We ran r2SCAN meta-GGA on Zn$_{2}$GeTe$_{4}$ [I$\bar{4}$2m] and found that its incompressibility is 32 GPa.

When lutetium hafnate [C2/m] is calculated with Boltzmann equation in r²SCAN, the proportion of κ$_{L}$ due to wave-like phonon tunnelling at 300 K (Boltzmann equation, r2SCAN) is 8.03 %, the r2SCAN Boltzmann-transport lattice thermal conductivity anisotropy (highest/lowest direction) at 300 K is 1.17, the κ$_{lat}$ along the lowest-conductivity axis (T = 300 K, r²SCAN) is 3.97 W m⁻¹ K⁻¹, the average phonon linewidth-to-frequency ratio at 300 K from the Boltzmann transport equation with r2SCAN is 4.19 % and the Tr(κ$_{L}$)/3 at 300 K from DFT (r2SCAN) and the Boltzmann transport equation is 4.24 W m⁻¹ K⁻¹.

When Sc5Ru3 [P63/mcm] is calculated with r2SCAN meta-GGA, the E$_{form}$ is -0.45 eV/atom.

We ran Boltzmann equation in r²SCAN+U on NiNa$_{3}$O$_{3}$ [P$\bar{1}$] and found that its proportion of κ$_{lat}$ due to intermode phonon tunnelling at 300 K (Boltzmann transport, r²SCAN+U) is 17.31 % and its mean relative phonon linewidth at 300 K (BTE, r2SCAN+U) is 3.95 %.

We ran HSE06, on the structure from r²SCAN+U, of the electrons alone, at long wavelengths on chromium tantalate [I4$_{1}$md] and found that its birefringence δ is 0.112 and its refractive index n is 2.224.

We ran r²SCAN0 on InY$_{3}$O$_{6}$ [Ia$\bar{3}$] and found that its net magnetic moment μ is 0.00 μB/atom.

When tin(II) hydroxychloride [C2/m] is calculated with r²SCAN+rVV10, the net magnetic moment μ is 0.00 μB/atom.

We ran MPB, on r²SCAN with the gap of HSE06 on alpha-bismuth tantalate (gap: HSE06, wavelength: 1550, height: 310) and found that its minimum center-to-center spacing of two waveguides at a wavelength of 1550 nm is 1972 nm.

We ran rev-vdW-DF2 on Ga$_{2}$SrP$_{2}$ [R$\bar{3}$m] and found that its E$_{form}$ is -0.70 eV/atom.

We ran r2SCAN meta-GGA on Rh$_{3}$LaB$_{2}$ [P6/mmm] and found that its E$_{form}$ is -0.72 eV/atom.

We ran r²SCAN+U on a (0 1 0)-oriented MnNiO$_{2}$F$_{2}$ surface [P2/c] and found that its E$_{surf}$ is 0.79 J m-2.

We ran r²SCAN+rVV10 on PtLa$_{4}$Se$_{3}$ [Cmmm] and found that its E$_{form}$ is -1.99 eV/atom.

We ran r2SCAN meta-GGA on Zn$_{2}$MgSb$_{2}$ [P$\bar{3}$m1] and found that its calculated bandgap energy is 0.00 eV.

When Pb$_{2}$TlSe$_{3}$ [P$\bar{3}$m1] is calculated with r²SCAN+rVV10, the current spin polarisation (positive for majority spin) is 0.00 %, the r.m.s. velocity on the Fermi surface is 5.36 10⁵ m/s, the smallest principal value of the plasma frequency tensor is 3.58 eV, the ρλ figure of merit is 21.7 10⁻¹⁶ Ω m², the ρ$_{0λ}$ along the optimal transport axis is 21.5 10⁻¹⁶ Ω m² and the ρλ along the worst axis is 21.8 10⁻¹⁶ Ω m².

When ZnAuBa [P6$_{3}$/mmc] is calculated with r2SCAN meta-GGA, the smallest principal value of the plasma frequency tensor is 4.45 eV, the largest principal value of the plasma frequency tensor is 4.97 eV, the ρλ figure of merit is 14.6 10⁻¹⁶ Ω m², the ρ$_{0λ}$ along the optimal transport axis is 14.4 10⁻¹⁶ Ω m², the ρλ along the worst axis is 14.8 10⁻¹⁶ Ω m² and the r.m.s. velocity on the Fermi surface is 6.15 10⁵ m/s.

When Zr$_{2}$Fe$_{2}$Ca$_{3}$SiO$_{12}$ [I4$_{1}$/acd] is calculated with derived from displacements and Berry phases for the dielectric response (r²SCAN+U), the average frequency of the IR-active modes is 195 cm-1.

When lead metastannate [R$\bar{3}$] is calculated with strained cells' levels (r²SCAN, without spin-orbit coupling), the deformation potential E$_{def}$ of the valence band is 1.4 eV.

We ran HSE06 hybrid DFT on MgCu$_{2}$GeTe$_{4}$ [I$\bar{4}$2m] and found that its calculated bandgap energy is 0.98 eV.

We ran r2SCAN meta-GGA on Cu$_{4}$Sc$_{3}$Ge$_{4}$ [Immm] and found that its decomposition energy ΔE$_{d}$ (compound minus competing phases) is -35 meV/atom and its density of states at the Fermi energy is 0.20 per eV per atom.

When gallium vanadate [Cmcm] is calculated with r²SCAN+U, the modulus of rigidity (G) is 63 GPa and the Young's modulus of elasticity is 160 GPa.

We ran r2SCAN meta-GGA on Cr$_{2}$MgSe$_{4}$ [C2/m] and found that its modulus of rigidity (G) is 36 GPa and its Young's modulus of elasticity is 91 GPa.

We ran r2SCAN meta-GGA on SnMn$_{3}$C [Pm$\bar{3}$m] and found that its maximum local moment m$_{max}$ is 3.04 μ_B, its μ$_{0M}$ is 0.00 T, its absolute value of the spin polarization at E$_{F}$ is 0.00 % and its energy gain of the FM state over the most stable alternative spin configuration is -86 meV per magnetic atom. Experiment gives it an ordered moment of 2.4 μB (cubic antiperovskite, powder, for Mn, neutron diffraction) and a saturation moment per atom of 0.42 μB (perovskite, ferromagnetic, per Mn atom).

When Ba2V3O8(OH) [P21/m] is calculated with r²SCAN+U, the maximum local moment m$_{max}$ is 1.52 μ_B, the μ$_{0M}$ is 0.00 T and the energy gain of the FM state over the most stable alternative spin configuration is -10 meV per magnetic atom.

When the (10-11) surface of KScS2 [R-3m] is calculated with r²SCAN+rVV10, the E$_{surf}$ is 0.68 J m-2.

When AlCd$_{2}$AgS$_{4}$ [Pmn2$_{1}$] (temperature: 600, bands: hse06, carriers: electrons, doping: 19) is calculated with perturbation theory (r²SCAN), the optical dielectric constant (AMSET input) is 5.3.

We ran r2SCAN meta-GGA on Cd2GeSiP4 [I-4] and found that its cell volume per atom is 21.8 Å³ per atom.

We ran r²SCAN, with a core hole on Mg4VO5 [C2/m] (element: O) and found that its average O 1s binding energy (core-hole method) is 531.59 eV and its largest O 1s core-level shift between any two sites is 0.03 eV.

We ran r²SCAN+D4 on GeTeS [P21/c] and found that its net magnetic moment μ is 0.00 μB/atom.

We ran Ziman's formula (on r²SCAN's electron-phonon coupling, with PBEsol's spin-orbit correction) on Pt$_{2}$Ca$_{2}$Ge [C2/c] and found that its relative increase in electron-phonon resistivity with temperature at 300 K in r²SCAN (spin-orbit correction included, if any) is 0.353 % per K.

When MnLaN$_{2}$ [Pmmn] is calculated with r2SCAN meta-GGA, the density is 6.86 g/cm³, the decomposition energy ΔE$_{d}$ (compound minus competing phases) is -43 meV/atom and the cohesive energy (E$_{coh}$) is 5.33 eV/atom.

We ran isotropic Eliashberg theory in r²SCAN on Mo [Im-3m] and found that its T$_{c}$ from the isotropic Eliashberg equations using r2SCAN with any SOC correction applied is 0.7 K.

When Sb$_{2}$TeI [R$\bar{3}$m] is calculated with HSE06 hybrid DFT, the calculated smallest direct gap is 0.50 eV.